We ran TASK on Zn2NCl [Pna21] and found that its theoretical min. direct gap minus E_g (TASK mGGA) is 0.00 eV.

When the (211) facet of TaTc [Pm-3m, #221] is calculated with r2SCAN, the electron work function is 3.90 eV.

We ran HSE06 on GaAl4As5 [I-4, #82] and found that its theoretical smallest direct gap is 2.53 eV, its theoretical energy gap including spin-orbit interaction is 1.98 eV, its density ρ is 4.00 g/cc and its energy above the convex hull of competing phases is 2 meV per atom.

Experiment gives VO2 (P21/c) a thermal conductivity of 3.5 W/(m K) (polycrystal, 99% dense, 295 K, laser flash). We ran r2SCAN+U on vanadium dioxide(M1) [P21/c, #14] (temperature: 300) (remark: without scattering by spins) and found that its r2SCAN+U Boltzmann-transport lattice thermal conductivity κ_l along the highest-κ direction at 300 K is 6.26 W/m·K, its average lattice thermal conductivity of the isotopically pure crystal at 300 K (BTE, r2SCAN+U) is 5.67 W/m·K, its κ_ph,a (300 K, r2SCAN+U BTE) is 6.22 W/m·K, its lattice contribution to the thermal conductivity along b at 300 K (Peierls–Boltzmann equation, r2SCAN with a Hubbard U correction) is 5.24 W/m·K and its c-axis lattice thermal conductivity at 300 K from the Boltzmann transport equation with r2SCAN+U is 5.58 W/m·K.

When Cs4Mg3Br4Cl6 [Cmce, #64] (temperature: 300) is calculated with Boltzmann equation in PET-MAD, on a structure that the potential relaxed and DFT didn't, the off-diagonal share of the lattice thermal conductivity at 300 K in an MLIP-based BTE calculation is 46.00 %, the 4-phonon scattering normalised by total scattering for heat-transporting modes at 300 K (phonon Boltzmann equation, MLFF) is 16.3 %, the MLIP-BTE mean free path Λ_50 at 50% thermal conductivity accumulation at 300 K is 5.5 nm, the a-axis lattice thermal conductivity at 300 K (BTE, machine-learned potential) is 0.36 W/m·K, the κ_ph,b (300 K, MLIP + BTE) is 0.26 W/m·K and the lattice thermal conductivity κ_L in the c direction at 300 K from the phonon BTE with a machine learning interatomic potential is 0.41 W/m·K.

We ran DD-RSH-CAM with spin-orbit coupling on Li2MgSe2 [R3m, #160] and found that its offset of the lowest direct gap above the band gap calculated with DD-RSH-CAM is 0.00 eV.

When LiCa3La3Mg6Au8Te6 [P4/nmm, #129] is calculated with r2SCAN, the theoretical bandgap energy is 0.00 eV.

We ran r2SCAN+U on AgPb2Cu2V3O12 [I41/acd, #142] and found that its heat of formation is -1.72 eV per atom.

When C17H50Br [P1, #1] (wavelength: 633, thickness: 10) is calculated with r2SCAN, the minimum plasma energy over polarizations is 0.00 eV, the plasma frequency anisotropy ω_p,mid/ω_p,max along the principal axes is 0.40, the width of the transparency window above the lowest plasmon is 7.64 eV, the optical reflectance for 633 nm light is 27 %, the negative of the ratio of the real to the imaginary part of the permittivity at 633 nm is 0.00 and the L* value is 45.

We ran PBEsol on the (11-1) surface of Ba3Al6Si2O16 [C2] (remark: perhaps lowered by a distortion) and found that its specific surface energy is 1.16 J m-2.

We ran Boltzmann equation in PET-MAD, on a structure that the potential relaxed and DFT didn't on ReNBr2 [Imm2, #44] (temperature: 300) and found that its average phonon thermal conductivity at 300 K from Boltzmann transport with an ML potential is 8.44 W/m·K, its lattice thermal conductivity (LTC) along the highest-LTC direction, MLFF-based BTE, 300 K is 17.47 W/m·K, its smallest eigenvalue of κ_lat (ML potential, phonon BTE, T = 300 K) is 0.38 W/m·K, its ratio of maximum to minimum directional lattice thermal conductivity at 300 K from the Boltzmann transport equation with a machine learning interatomic potential is 46.28, its average isotopically pure lattice thermal conductivity at 300 K (BTE, machine-learning potential) is 8.51 W/m·K and its phonon ⟨Γ/ω⟩ at 300 K (MLIP, BTE) is 1.10 %.

We ran r2SCAN on Ta2SiO6 [P42/mnm] and found that its density ρ is 8.72 g/cc, its energy above the convex hull of competing phases is 93 meV per atom and its cohesive energy (E_coh) is 7.04 eV per atom.

When Sr3Zn3Sb4 [I-43d, #220] (temperature: 300) is calculated with Boltzmann equation in r2SCAN, the directionally averaged lattice thermal conductivity κ_L at 300 K from the r2SCAN phonon BTE is 1.06 W/m·K, the lattice thermal conductivity along the least conductive direction at 300 K (BTE, r2SCAN) is 1.06 W/m·K, the lattice thermal conductivity anisotropy ratio κ_max/κ_min at 300 K (BTE, r2SCAN) is 1.00, the mean relative phonon linewidth at 300 K (BTE, r2SCAN) is 2.86 % and the off-diagonal fraction κ_OD/κ_L at 300 K (BTE, r2SCAN) is 21.75 %.

We ran r2SCAN on Fe6GeTe6S2 [C222, #21] and found that its atomic volume is 26.1 Å³ per atom.

When MnCrN2 [P4/mmm, #123] is calculated with r2SCAN, the mean linear thermal expansion coefficient at 300 K within the full quasi-harmonic approximation (r2SCAN) is 7.0 10⁻⁶/K and the fraction of the positive contribution to thermal expansion canceled by modes with negative Grüneisen parameters at 300 K (r2SCAN) is 1 %.

We ran r2SCAN on LiAuAl2 [Fm-3m] and found that its heat of formation is -0.38 eV per atom.

When the (001) surface of CuB3SeS3 [C2/m] is calculated with r2SCAN (remark: may be polar), the specific surface energy is 0.43 J m-2.

When MgTiN2 [I-42d, #122] is calculated with HSE06, the theoretical smallest direct gap is 3.84 eV.

We ran r2SCAN+rVV10 on Cd4PTe2I [Pmn21, #31] and found that its G is 12 GPa and its elastic modulus (E) is 32 GPa.

We ran r2SCAN on ZrCoSb [P-62m, #189] and found that its heat of formation is -0.47 eV per atom.

When α-copper gallium oxide (temperature: 300) is calculated with r2SCAN+U, the r2SCAN+U Boltzmann-transport lattice thermal conductivity κ_l along the highest-κ direction at 300 K is 39.97 W/m·K, the average lattice thermal conductivity of the isotopically pure crystal at 300 K (BTE, r2SCAN+U) is 29.45 W/m·K, the four-phonon scattering fraction for heat-carrying modes at 300 K from the Boltzmann transport equation with r2SCAN+U is 14.0 %, the Λ_50 (r2SCAN+U phonon BTE, 300 K) is 117.5 nm, the κ_ph,a (300 K, r2SCAN+U BTE) is 23.45 W/m·K and the lattice contribution to the thermal conductivity along b at 300 K (Peierls–Boltzmann equation, r2SCAN with a Hubbard U correction) is 23.45 W/m·K.

When Pd6PH2 [Pmma, #51] (spin-orbit: if heavy) is calculated with r2SCAN with the coupling to phonons, the Sommerfeld constant from r2SCAN with any spin-orbit coupling correction included is 12.65 mJ/(mol K²).

When ZrTaMn2Ni4Sb4 [I-4, #82] is calculated with PBEsol, the phonon-limited resistivity along the most conductive direction at 300 K is 43.49 μΩ cm, the average transport spin polarization P (phonon scattering only) is -44 %, the magnitude of the mean phonon-limited current spin polarization is 44 % and the maximum current spin polarization in any direction (electron–phonon scattering only) is 83 %.

When Bi2GeSe4 [R-3m, #166] is calculated with Meep, on r2SCAN+D4 with the gap of HSE06, the wire-grid extinction ratio (ER) at λ = 365 nm is 39.8 dB and the transmission of the wire grid at 365 nm is 70 %.